Computed values

According to r²SCAN+rVV10, V₂ZnAl₂C (space group P6₃/mmc) has a magnetic moment per atom of 0.00 μ_B/atom.

At the r²SCAN+rVV10 level, Ba₂NiH₄(102) surface (space group Pnma) (ISPIN = 1) (remark: may be polar) shows a surface energy σ of 0.76 J m⁻².

At the r2SCAN level, CaThN₂ (space group I4₁/amd) shows a density ρ of 7.44 g/cm3, an energy above the convex hull of competing phases of -172 meV/atom and a cohesive energy of 6.04 eV atom⁻¹.

As measured, ZnGeN2 (Pna21) has a band gap of 3.3 eV (orthorhombic) and a band gap of 3.2 eV (powder, diffuse reflectance at room temperature). At the HSE06 level, orthorhombic ZnGeN₂ (space group Pna2₁) shows a calculated Eg (direct) of 3.30 eV and a calculated band gap in the presence of spin-orbit coupling of 3.30 eV.

According to r²SCAN+rVV10, Ge₂SiO₆ (space group P4₂/mnm) has a magnetic moment per atom of 0.00 μ_B/atom.

According to r²SCAN+U, the (101) surface of Cu2Be3O5 (space group I-4m2) (remark: may be polar) has a surface energy σ of 1.42 J m⁻².

When PbAs2O6 (P-31m) is measured, the density is 6.42 g/cm³ (288 K, specific gravity 15/15 C, crystalline salt). At the HSEsol level, PbAs₂O₆ (space group P3̄1m) shows a calculated Eg (direct) of 4.39 eV, a calculated band gap in the presence of spin-orbit coupling of 3.82 eV, a density ρ of 6.75 g/cm3 and an energy above the convex hull of competing phases of -84 meV/atom.

According to r²SCAN+U, Ni₃Mn₃(AsO₄)₄ (space group R32) has a calculated energy gap of 1.78 eV.

At the r²SCAN+rVV10 level, MnTa₃S₆ (space group Cmc2₁) shows a ΔEf of -1.21 eV atom⁻¹.

According to r2SCAN, Y₅Al₃C₄ (space group P4/mbm) has a magnetic moment per atom of 0.00 μ_B/atom.

According to r²SCAN+rVV10, against HSE06's band edges, the Si_P defect in Al₁₃AsP₁₀Se₃ (space group P3) has an acceptor transition level of the dopant relative to the valence-band maximum of 0.69 eV and a trap depth of the deepest defect level, relative to the nearest band edge of 0.69 eV.

According to r2SCAN, Ag₁₃Zn₂(123̄) surface (space group P1̄) (remark: perhaps lowered by a distortion) has a surface energy σ of 0.97 J m⁻².

At the r2SCAN level, the (201) surface of Y2MgCu2 (space group P4/mbm) shows a vacuum work function of 3.42 eV.

According to PBEsol, Zr₃N₄(101̄7) surface (space group R3m) has a surface energy σ of 1.41 J m⁻².

According to r2SCAN, Tm₃Pt₃Ga₈(101) surface (space group Immm) has a surface energy σ of 1.40 J m⁻².

At the r2SCAN level, the (100) surface of CaTe2O5 (space group P21/c) shows a surface energy σ of 0.33 J m⁻².

At the r2SCAN level, LaFe₂Al₃ (space group P6/mmm) shows a density ρ of 5.13 g/cm3, a cohesive energy of 4.27 eV atom⁻¹ and a total DOS at the Fermi energy of 0.587 per eV per atom.

At the r2SCAN level, WMn₄Sb₄ (space group I4/m) shows an incompressibility of 50 GPa.

At the r²SCAN+rVV10 level, AgHgCdTe₃(118̄) surface (space group C2/m) shows a vacuum work function of 5.21 eV.

According to r²SCAN+U, GeWO₄ (space group Cmmm) has a largest atomic magnetic moment of 0.85 μB, a volume magnetization μ0M of 0.00 T and a ferromagnetic stabilization energy relative to the lowest competing magnetic order of -282 meV per magnetic atom.

At the r²SCAN+rVV10 level, Na₅Al₃₂Ge₄ (space group P4̄m2) shows a ΔEf of -0.04 eV atom⁻¹.

At the r2SCAN level, LiRu7 (space group P-3m1) shows a weighted surface energy of the Wulff shape of 1.37 J m⁻², a Wulff area fraction of the main facet family of 66 %, a Wulff shape flatness of 3.69, an equilibrium crystal shape (ECS) elongation of 1, a sphericity of the Wulff shape of 0.68 and a formation energy at a particle size of 5 nm of 0.248 eV atom⁻¹.

At the r2SCAN level, Li₈Th₃HfTe₁₂ (space group C2) shows a magnetic moment per atom of 0.00 μ_B/atom.

According to r²SCAN+rVV10, averaged at 300 K, calcite-type InBO3 (space group R-3c) has an average hole effective mass of 1.73 m0.

At the band alignment (HSE06, as a correction to r²SCAN+rVV10) level, LiAl₃As₂S₂(010) surface (space group Pmc2₁) (against: water) shows a CBM energy above the H⁺/H₂ level at pH 7 (HSE06) of 1.39 eV, a VBM offset below the O₂/H₂O redox level at pH 7 (HSE06) of 0.00 eV and a minimum HSE06 band-edge margin of the lowest-energy surface for straddling the water redox potentials at neutral pH of 0.00 eV.

According to r²SCAN+U+rVV10, Cr₄O₅F₂ (space group P1) has a ΔEf of -2.51 eV atom⁻¹.

According to r²SCAN+U, Mg₃Mo₇O₂₄ (space group R3̄c) has an incompressibility of 38 GPa.

At the r2SCAN level, ScNi3B2 (space group P6/mmm) shows a density ρ of 6.52 g/cm3, an energy above the convex hull of competing phases of 52 meV/atom, a cohesive energy of 5.57 eV atom⁻¹ and a total DOS at the Fermi energy of 0.61 per eV per atom.

At the r2SCAN level, KY₂Th₆Al₁₄Te₂ (space group P6̄m2) shows a G of 44 GPa and an elastic modulus of 109 GPa.

According to r2SCAN, the Agᵢ defect in BaInF₅ (space group P2₁/c) has an Ag-induced change in net cell magnetic moment (one atom added) of 0.00 μB.

At the r2SCAN level, AlTi₁₅O₃₂ (space group Cmmm) shows a density ρ of 4.21 g/cm3, an energy above the convex hull of competing phases of 36 meV/atom, a cohesive energy of 6.68 eV atom⁻¹ and a total DOS at the Fermi energy of 0.11 per eV per atom.

At the r2SCAN level, PdTi4Te8 (space group P-3m1) (remark: the magnetic order is undecided) shows a ferromagnetic stabilization energy relative to the lowest competing magnetic order of -4 meV per magnetic atom.